Q: What does PET-OMat-S (machine-learned potential) give for ZnHgMg2S4 (P3m1) (remark: without LO-TO splitting)?
A: The highest zone-center phonon is 368 cm⁻¹.

Q: What does rVV10 give for CdI2-type VI2 (P-3m1) (+3% uniaxial strain along [1-100], other dimensions held)?
A: The largest spin moment on one atom is 2.787 μB, the energy relative to the unstrained cell is 5.314 meV/atom and the uniaxial stress, positive in tension is 1.722 GPa.

Task: estimate the r2SCAN result for Cd2SeTe (P3m1).
Answer: volume 32.0 Å³ per atom

Task: estimate the r2SCAN result for In3PAs2 (Pmm2).
Answer: calculated smallest direct gap 0.350 eV
Experiment gives In3PAs2 (alloy, F-43m) a band gap of 0.7 eV (0 K, transmission edge and photoluminescence).

Task: estimate the r2SCAN result for Mg2LaNbO6 (I4/m).
Answer: calculated band gap 1.93 eV

Task: estimate the SOGGA11-X result for GaAgPH (P3m1) (in the unit cell of KGaPH).
Answer: calculated band gap 3.09 eV

Q: What does HSE06 give for MgNa2SiTe4 (I-42m)?
A: The calculated smallest direct gap is 1.503 eV and the hole mass (harmonic mean over directions) is 0.631 m_e.

Q: What does HSE06 give for RuMoWV (F-43m) (remark: doubtful: it includes the strain energy of another functional's geometry)?
A: The formation energy is -0.11 eV per atom.

Q: What does r2SCAN give for Li3ClIBr (Cc)?
A: The static dielectric constant is 4.9.

Q: What does PBEsol give for SiSe2 (Cc)?
A: The calculated band gap is 1.87 eV.
Experiment gives SiSe2 (phase not stated) a band gap of 2.4 eV.

Q: What does WC give for AgSbS (Pmn2_1) (remark: doubtful: it includes the strain energy of another functional's geometry)?
A: The formation energy is -0.05 eV per atom.

Q: What does PBEsol give for Ag2Na4Rb2S3O (Pm) (remark: doubtful: it relaxed to a cell whose proportions differ from the given one's by over 8%)?
A: The volume is 26.6 Å³ per atom.

Task: estimate the PET-OMAD-S (machine-learned potential) result for CaCu2Cl4 (P-42m).
Answer: formation energy -1.20 eV per atom

Task: estimate the HSE06 result for Cs4RbCuO2S (P4/mmm) (remark: doubtful).
Answer: hole mass (harmonic mean over directions) 1.897 m_e

Q: What does HSE06 give for TlLiCl2 (Cmcm) (-1.5% biaxial strain parallel to (010))?
A: The calculated smallest direct gap is 4.605 eV.

Task: estimate the r2SCAN result for PdCaGe (P6_3/mmc).
Answer: density of states within about 0.2 eV of the Fermi level 0.491 states/eV per atom, Drude plasma energy (mean over directions) 5.509 eV, Drude plasma energy (in the basal plane) 5.639 eV, Drude plasma energy (along c) 5.240 eV, resistivity times mean free path, ρλ (mean over directions) 11.98 10⁻¹⁶ Ω m² and resistivity times mean free path, ρλ (in the basal plane) 11.84 10⁻¹⁶ Ω m²

Q: What does PET-MAD-S 1.6 (machine-learned potential) give for HgZrF6 (R-3) (remark: doubtful: it relaxed to a cell whose proportions differ from the given one's by over 8%)?
A: The lowest optical phonon at the zone centre (negative if imaginary) is 77.58 cm⁻¹.

Q: What does LDA give for PbSn8Si (I-4)?
A: The volume is 31.7 Å³ per atom.

Q: What does r2SCAN give for IrRuTiMg (F-43m)?
A: The volume is 14.5 Å³ per atom.

Task: estimate the r2SCAN result for SnZnCu2Se4 (I-42m).
Answer: lattice constant a 5.689 Å, lattice constant c 11.42 Å, density 5.634 g/cm³, mean distance to the nearest neighbour 2.438 Å, shortest distance from Zn to its first shell of neighbours 2.473 Å and longest distance from Zn to its first shell of neighbours 2.473 Å
In experiments on SnZnCu2Se4 (I-42m), a = 5.681, c = 11.34 Å (stannite, 300 K) and the density is 5.675 g/cm³ (stannite, 300 K, X-ray).

Q: What does PBEsol give for Pb5Se4Te (C2/m) (ε_[001] = -0.75%, uniaxial)?
A: The volume is 29.3 Å³ per atom.

Task: estimate the HSE06+BSE result for SiO2 (C222_1).
Answer: binding energy of the lowest direct exciton 1.293 eV and refractive index at 589 nm with excitons 1.543
As measured, SiO2 (quartz, P3121) has a refractive index of 1.54 (natural). As measured, SiO2 (α-quartz, P3121) has an exciton binding energy of 0.6 eV (single crystal, approximate, absorption edge minus first exciton peak).

Q: What does r2SCAN give for CrSrF6 (P312) (in the unit cell of SrMoF6) (remark: without LO-TO splitting)?
A: The highest zone-center phonon is 596 cm⁻¹.

Task: estimate the HISS result for Au2MgGeO4 (I-4) (in the unit cell of MgAg2GeO4) (remark: doubtful).
Answer: calculated smallest direct gap 1.284 eV